With r2SCAN meta-GGA, we obtain for MnFeGe2 (space group P4/mmm) (lattice fixed to that of MnFeSi2) a DOS within ~0.2 eV of E_F of 0.519 states/eV per atom, a mean magnitude of the group velocity on the Fermi surface of 3.933 10⁵ m/s, a DOS spin polarization near E_F of -59.30 %, a Hill shear modulus of 108.0 GPa, a Young's modulus E in the Hill approximation of 292.8 GPa and a C11 of 454.9 GPa.
Calculations on K4NiO4 (space group C2/m) with r2SCAN meta-GGA yield a heat of formation of -1.3 eV per atom.
Calculations on α-MnMoO4-type chromium(III) vanadate with r2SCAN+rVV10 yield a total magnetic moment per atom of 0.5 Bohr magnetons per atom.
With SCAN, we obtain for Cu2In2Se2TeS (space group P1) (remark: doubtful: the gap is so narrow that the bands may be crossed or inverted) a calculated E_gap of 0.1 eV.
Calculations on ZnPbTi4N2 (space group P-6m2) (+1.6% biaxial strain parallel to (0001)) with r2SCAN+SOC yield a calculated E_gap of 0.0 eV.
With rMS-RPBEl, we obtain for Zr2ScN (space group P63/mmc) (remark: doubtful: it includes the strain energy of another functional's geometry) a heat of formation of -0.8 eV per atom.
When unstrained Ir (Fm-3m) is measured, the volume is 14.15 Å³/atom (diffraction). Calculations on fcc iridium (space group Fm-3m) (+1.5% biaxial strain parallel to (110)) with GFN1-xTB (tight binding) yield a volume per atom of 16 A^3/atom.
With DFT (PBEsol), we obtain for MnFeCo3Ni3 (space group P4mm) (+1.2% biaxial strain in the (001) plane) a DOS within ~0.2 eV of E_F of 1.181 states/eV per atom, a DOS spin polarization near E_F of -3.13 %, a largest atomic spin magnetic moment of 2.651 μ_B, an elastic strain energy of 2.017 meV per atom and an average in-plane normal stress (+ tensile, − compressive) of 2.912 GPa.
Calculations on La2Pd4Pt2Al (space group C2/m) (ε_[001] = +1.2%, uniaxial) with r2SCAN meta-GGA yield a longest Pt–neighbour distance in the first coordination sphere of 2.492 angstrom and a mean transverse normal strain of -0.390 %.
With AM05, we obtain for Ni2Cu4In7Sn (space group Pm) (remark: doubtful: it includes the strain energy of another functional's geometry) a heat of formation of 0.1 eV per atom.
With G0W0+BSE, we obtain for barium lithium orthosilicate (space group I-42m) (-2% biaxial strain parallel to (100)) a power reflection coefficient at 589 nm of 8.148 % and an index of refraction n for 589 nm light of 1.799.
Calculations on HfZrCu2Ga2 (space group P-6m2) (ε_[0001] = +1%, uniaxial) with DFT-LDA yield a DOS within ~0.4 eV of E_F of 0.662 states/eV per atom, an elastic strain energy of 0.287 meV per atom and an axial stress under uniaxial loading (tensile positive) of 0.956 GPa.